Computed values

Experimentally, YAlO3 (P63/mmc) has a volume of 12.34 Å³/atom (diffraction). With DFT-PBE, we obtain for cubic perovskite yttrium orthoaluminate a volume per atom of 10.3 Å^3/atom.

With SevenNet-l3i5 (machine-learned potential), we obtain for InScAl2N4 [P3m1] a volume per atom of 12.9 Å^3/atom.

Calculations on Rb2MnGe2O6 [C2221] with PBE+U yield a volume per atom of 17.8 Å^3/atom.

Calculations on HfNbCN [R3m, No. 160] (at 5 GPa) with DFT-PBE yield a volume per atom of 11.4 Å^3/atom.

With DFT-PBE, we obtain for Zr2NbV2Re [C2/m, No. 12] (+1.5% biaxial strain in the (010) plane) a volume per atom of 18.0 Å^3/atom.

Calculations on Ce2TeS [P4/mmm] with DFT-PBEsol yield a volume per atom of 26.5 Å^3/atom.

With PET-OMat-S (machine-learned potential), we obtain for HfTaFe4 [P63mc, No. 186] (-1.5% biaxial strain in the (0001) plane) a volume per atom of 13.2 Å^3/atom.

With Tersoff (force field), we obtain for SiGe [P3m1, No. 156] a volume per atom of 21.3 Å^3/atom.

With DFT-PBE, we obtain for Cd2AsCl [R-3m] (at 2 GPa) a volume per atom of 23.6 Å^3/atom.

Experiment gives ScAlO3 (Pnma) at ambient pressure a volume of 9.30 Å³/atom (293 K, diffraction). Calculations on scandium aluminate [I4/mcm, No. 140] (at 8 GPa) with DFT-PBEsol yield a volume per atom of 9.0 Å^3/atom.

Calculations on MnFe2 [P-3m1, No. 164] (-3% biaxial strain in the (0001) plane) with PET-OMat-S (machine-learned potential) yield a volume per atom of 10.7 Å^3/atom.

In experiments on Ge (Fd-3m) at ambient pressure, the volume is 22.64 Å³/atom (298 K, diffraction). With optB88-vdW, we obtain for hexagonal-diamond Ge [P63/mmc] (at 1.5 GPa) a volume per atom of 23.8 Å^3/atom.

With PBE+D3(BJ), we obtain for W3ZrS3Se5 [P3m1, No. 156] a volume per atom of 19.9 Å^3/atom.

With DFT-PBE, we obtain for BaSrHf2O6 [Pmm2] (+3.6% uniaxial strain along [001]) a volume per atom of 14.9 Å^3/atom.

Calculations on Cd4N [Pm-3m] with DFT-PBEsol yield a volume per atom of 19.2 Å^3/atom.

Calculations on Al4GaP4Sb [Cm, No. 8] (-1.5% biaxial strain in the (001) plane) with DFT-PBE yield a volume per atom of 22.1 Å^3/atom.

Calculations on Zr2Si3C5 [P3m1, No. 156] with PET-OMat-S (machine-learned potential) yield a volume per atom of 12.8 Å^3/atom.

Calculations on Zr3Mo2N5 [R-3m, No. 166] (-1.5% biaxial strain in the (0001) plane) with PET-MAD-S 1.6 (machine-learned potential) yield a volume per atom of 11.1 Å^3/atom.

Experimentally, Ta4GaTe4Se4 (F-43m) has a volume of 24.51 Å³/atom (295 K, diffraction). Calculations on Ta4GaTe4Se4 [F-43m, No. 216] with DFT-r2SCAN yield a volume per atom of 25.3 Å^3/atom.

In the lab, ZnS (R3m) shows a volume of 19.85 Å³/atom (15-layer polytype, diffraction). Calculations on 15R-zinc sulfide [R3m, No. 160] (started as R3m (form 2)) with DFT-PBE yield a volume per atom of 20.2 Å^3/atom.

With DFT (LDA), we obtain for L12 AuAg3 [Pm-3m, No. 221] a volume per atom of 16.2 Å^3/atom.

With DFT-PBE, we obtain for Cd6SSe2Te3 [Cm, No. 8] (-0.75% biaxial strain in the (001) plane) a volume per atom of 32.1 Å^3/atom.

Experiment gives unstrained ZrO2 (P21/c) a volume of 11.70 Å³/atom (diffraction). With DFT-PBEsol, we obtain for anatase-type zirconia (+1% biaxial strain in the (001) plane) a volume per atom of 14.3 Å^3/atom.

Calculations on Fe2SnSi [P-6m2] (at 9 GPa) with DFT-PBE yield a volume per atom of 14.3 Å^3/atom.

Calculations on C14 HfAl2 (+1% biaxial strain in the (0001) plane) with MACE-MPA-0 (machine-learned potential) yield a volume per atom of 17.6 Å^3/atom.

With DFT-r2SCAN, we obtain for MoCoCuAl6 [I4mm, No. 107] a volume per atom of 16.3 Å^3/atom.

Calculations on Janus SnSSe (+1% biaxial strain in the (0001) plane) with PET-OMAD-S+D3(BJ) (machine-learned potential) yield a volume per atom of 22.4 Å^3/atom.

Calculations on VNbO4 [I-4m2, No. 119] with PET-OMat-S (machine-learned potential) yield a volume per atom of 12.9 Å^3/atom.

Calculations on tantalum arsenide [P63/mmc, No. 194] with SevenNet-l3i5 (machine-learned potential) yield a volume per atom of 17.6 Å^3/atom.

With MACE-MPA-0 (machine-learned potential), we obtain for SnGeSi4N8 [Pm, No. 6] a volume per atom of 11.9 Å^3/atom.

Calculations on Ge3Si5 [Cm, No. 8] with PET-OMAD-S (machine-learned potential) yield a volume per atom of 20.9 Å^3/atom.

In the lab, unstrained Si2N2O (Cmc21) shows a volume of 11.81 Å³/atom (diffraction). Calculations on disilicon dinitride oxide [Cmc21, No. 36] (-1% biaxial strain in the (010) plane) with DFT-PBEsol yield a volume per atom of 11.8 Å^3/atom.